DFT results

formula & space group & case & functional & remark & result & measured \\
\hline
InGa3Se4 & P2/m & sheet, 2 layers & r2SCAN+D4 & - & VBM depth below vacuum 5.77 eV & - \\
orthorhombic Ca$_2$CoNiN$_2$ & Pmmm, orthorhombic & neutral N monovacancy (next to 2 Co), 24-atom supercell & DFT-r2SCAN & - & average outward displacement of the defect's nearest neighbors -0.198 angstrom; maximum host-atom displacement 0.198 angstrom & - \\
tetragonal Cs$_3$LaI$_6$ & P4$_2$/m, tetragonal & Rb replacing Cs (next to 2 Cs and 8 I), 1 in every 12 substituted & DFT-HSE06 & - & energy of substitution 0.18 eV & - \\
monoclinic RhPt$_5$Zn$_6$ & P2/m, monoclinic & neutral Zn monovacancy (next to 7 Pt, 1 Rh and 4 Zn), 24-site supercell, all Δμ = 0 relative to the elemental phases & DFT-PBEsol & - & E$_f$ 2.21 eV & - \\
triclinic copper(II) tungstate & - & Sc replacing Cu, 1 in every 4 substituted & DFT-r2SCAN & not the ground state & total spin magnetic moment of the cell 2 Bohr magnetons; maximum site-projected spin moment 0.538 Bohr magnetons & - \\
tetragonal manganese gallium oxide & I$\bar{4}$, tetragonal & neutral Mn monovacancy, 35-atom supercell & DFT-PBEsol & - & calculated E$_{gap}$ (HOMO-LUMO) 0.088 eV & - \\
Sn6GaBi & P4/mmm & - & DFT (LDA) & - & density of states within about 0.4 eV of the Fermi energy 0.562 states/eV per atom & - \\
tetragonal CuAl$_2$AsSe$_2$(100) surface & I$\bar{4}$m2, tetragonal & d$_{slab}$ = 3.9 Å & DFT-HSE06 & - & calculated E$_g$^dir 1.824 eV & - \\
MgHg3ZnTe5 & R3m & - & MACE-MPA-0+D3(BJ) (machine-learned potential) & - & elastic modulus C$_{44}$ 11.67 GPa; isotropic Poisson ratio (VRH) 0.350; polycrystalline longitudinal sound velocity 3.006 km s⁻¹; shear sound speed (polycrystalline) 1.442 km s⁻¹; θ$_D$ from the mean sound velocity 149.8 K & - \\
orthorhombic YNi$_2$Zn & Pmma, orthorhombic & Pd replacing Ni (11-fold site), doped with 25% palladium & DFT-r2SCAN & - & a 5.006 angstrom; length of lattice vector b 4.030 angstrom; lattice parameter c 6.623 angstrom; average distance from the impurity site to the 11 nearest atoms 2.682 angstrom; ΔV/V (per-atom volumes) 5.078 % & - \\
PtCu4 & - & (001) film, about 7 Å thick & DFT-r2SCAN & - & E$_{vac}$ − E$_F$ 4.80 eV & - \\
Sb4TeSe3Br4 & P3m1 & - & DFT-r2SCAN & - & average electron effective mass 0.32 m_e & - \\
tetragonal IrAl$_5$ & I4/mcm, tetragonal & neutral interstitial H, 24-atom supercell & DFT-PBEsol & - & density of states within about 0.4 eV of the Fermi energy 0.292 states/eV per atom & - \\
cubic HfPtNiZn & F$\bar{4}$3m, cubic & neutral Zn-on-Pt antisite defect, 32-atom supercell & DFT (LDA) & - & density of states within about 0.4 eV of the Fermi energy 0.571 states/eV per atom & - \\
tetragonal LiUN$_2$(001) surface & I4$_1$/amd, tetragonal & d$_{slab}$ = 11.0 Å & PBEsol+D3(BJ) & - & density of states within about 0.2 eV of the Fermi energy 0.997 states/eV per atom; spin polarisation in the vicinity of the Fermi level 96.43 %; maximum site-projected spin moment 0.870 Bohr magnetons & - \\
Nb10AgAu & C2/m & - & DFT-r2SCAN & - & mass per unit volume 9.615 g/cm3; nearest-neighbor distance averaged over all atoms 2.799 angstrom; a 9.320 angstrom; length of lattice vector b 6.761 angstrom; lattice parameter c 7.154 angstrom; lattice angle β of the conventional cell 109.0 deg & - \\
monoclinic FePt$_2$Ni$_6$(001) surface & C2/m, monoclinic & d$_{slab}$ = 14.4 Å & DFT-r2SCAN & - & magnetic moment per atom 0.94 μB per atom & - \\
In3GaAl2N6 & C2 & - & DFT-HSE06 & - & heat of formation -0.50 eV per atom & - \\
wolframite-type GaTaO4 & P2/c & Bi substituting for Ta, 1 in 8 & DFT (LDA) & - & calculated largest E$_g$ near the Fermi energy 1.987 eV; calculated E$_{gap}$ (HOMO-LUMO) 1.987 eV & undoped GaTaO4 (P2/c): band gap = 4.61 eV (powder, diffuse reflectance) \\
orthorhombic GdSI & Pmmn, orthorhombic & 2D sheet, 1L & HSE06+D3(BJ) & - & magnetic moment per atom 2.33 μB per atom & - \\
BaCaNi4Ge2 & P-6m2 & Cu substituting for Ni (6-fold site), 1 in 16 & DFT-PBEsol & - & density of states within about 0.4 eV of the Fermi energy 0.619 states/eV per atom & - \\
orthorhombic Sc$_2$Ga$_5$Al & Pbam, orthorhombic & neutral Ga-on-Al antisite defect, 32-site supercell, all Δμ = 0 relative to the elemental phases & PET-MAD-S 1.6 (machine-learned potential) & - & E$_f$ -0.03 eV & - \\
Mg2Ag2In & P4/mbm & (100) surface, 7.5 Å film & r2SCAN+SOC & doubtful & density of states within about 0.2 eV of the Fermi energy 0.368 states/eV per atom & - \\
Nb3C2 & R-3c & (0001) surface, 10.0 Å film & DFT-r2SCAN & - & E$_{vac}$ − E$_F$ 4.74 eV & - \\
CsK2Br3 & Immm & (010) surface, 13.7 Å film & DFT-HSE06 & - & surface energy per unit area 0.08 J/m² & - \\
Ti3Se4 & C2/m & - & DFT-r2SCAN & - & density of states within about 0.2 eV of the Fermi energy 0.819 states/eV per atom & - \\
rhombohedral La$_3$InO & R$\bar{3}$m, rhombohedral & Tl replacing In, 1 in every 7 substituted & r2SCAN-L & - & density of states within about 0.4 eV of the Fermi energy 0.721 states/eV per atom & - \\
monoclinic CoNi$_3$ & C2/m, monoclinic & - & PBEsol+DMFT & - & maximum PM-phase persistent d-shell moment 0.937 Bohr magnetons; maximum equal-time d-shell moment 1.656 Bohr magnetons; quasi-particle mass in units of the bare band mass 2.255 & - \\
orthorhombic Y$_3$Au$_4$Si$_4$ & Immm, orthorhombic & - & DFT-r2SCAN & - & density of states within about 0.4 eV of the Fermi energy 0.333 states/eV per atom & - \\
orthorhombic V$_4$NiGa(010) surface & Cmmm, orthorhombic & d$_{slab}$ = 12.4 Å & DFT-HSE06 & doubtful: it includes the strain energy of another functional's geometry & surface energy per unit area 3.75 J/m² & - \\
tetragonal MnSn$_4$Te$_5$(110) surface & I4, tetragonal & d$_{slab}$ = 13.8 Å & DFT-HSE06 & not the ground state & VBM depth below vacuum 4.53 eV & - \\
rhombohedral BaCa$_2$Mg$_2$Sn$_2$(10$\bar{1}$1) surface & R$\bar{3}$m, rhombohedral & d$_{slab}$ = 13.0 Å & DFT-PBEsol & - & E$_{vac}$ − E$_F$ 3.42 eV & - \\